According to DFT-PBEsol, AlGa3In4P8 (P-4m2, #115) (remark: without LO-TO splitting) has a highest Γ-point phonon frequency of 430 cm^-1.
According to DFT-PBEsol, Hf5Si (R32) (remark: without LO-TO splitting) has a highest Γ-point phonon frequency of 320 cm^-1.
At the PET-OMat-S (machine-learned potential) level, Br6IrLiRb2 (P-3m1, #164) (remark: without LO-TO splitting) shows a highest Γ-point phonon frequency of 247 cm^-1.
According to r2SCAN+D3(BJ), dimagnesium silicate (Mg2SiO4) (P-3m1, #164) (uniaxial strain ε = +2.4% along [1-100]) (remark: without LO-TO splitting) has a highest Γ-point phonon frequency of 989 cm^-1. In experiments on unstrained Mg2SiO4 (Fd-3m), the highest zone-centre phonon is 834 cm⁻¹ (Raman).
At the vdW-DF2 level, AlMn2Mo (Fm-3m, #225) (-4.5% biaxial strain parallel to (001)) (remark: without LO-TO splitting) shows a highest Γ-point phonon frequency of 357 cm^-1.
According to DFT (LDA), InPt2Te3 (P-3m1) (remark: without LO-TO splitting) has a highest Γ-point phonon frequency of 156 cm^-1.
At the DFT-r2SCAN level, LaIr2P2 (I4/mmm) (at 6 GPa) (remark: without LO-TO splitting) shows a highest Γ-point phonon frequency of 420 cm^-1.
At the DFT-r2SCAN level, BaINSr (P-6m2, #187) (remark: without LO-TO splitting) shows a highest Γ-point phonon frequency of 406 cm^-1.